Simulation summary

| Compound | Space group | Method | Computed bandgap [eV] | expt. |
|---|---|---|---|---|
| Ba3Ga2N4 | Pnna | DFT-r2SCAN | 2.03 | - |
| monoclinic Sr2(SeO3)(TeO3) | P2_1/m | DFT-HSE06 | 4.02 | - |
| rhombohedral Cr2S3 | R-3 | DFT-HSE06 | 1.32 | band gap = 0.98 eV (powder, UV-Vis absorption) |
| monoclinic HgPtS2 (mercury platinum sulfide) | P2_1/c | DFT-HSE06 | 2.03 | - |
| YZnPO | R-3m | DD-r2SCANH with spin-orbit coupling | 2.21 | - |
| hexagonal NaTaO2 (sodium tantalum oxide) | P6_3/mmc | DFT-HSE06 | 2.31 | - |
| tetragonal Na2HgO2 (sodium mercury oxide) | I4/mmm | G0W0 with spin-orbit coupling | 3.33 | - |
| KSnAs | P63mc | DFT-HSE06 | 0.92 | optical gap = 0.65 eV (from a Tauc plot for an indirect gap, at an unstated temperature, by diffuse reflectance) |